Computed values

* C15 TaV2 [Fd-3m], +0.8% uniaxial strain along [111]: PBEsol volume per atom 15 Å³ per atom; vs expt.: unstrained TaV2 (Fd-3m): volume = 15.29 Å³/atom (diffraction)
* 4H-SiC, P63mc configuration 2 prior to optimization: PET-OMAD-S (machine-learned potential) volume per atom 10 Å³ per atom; vs expt.: SiC (R3m): volume = 10.34 Å³/atom (diffraction)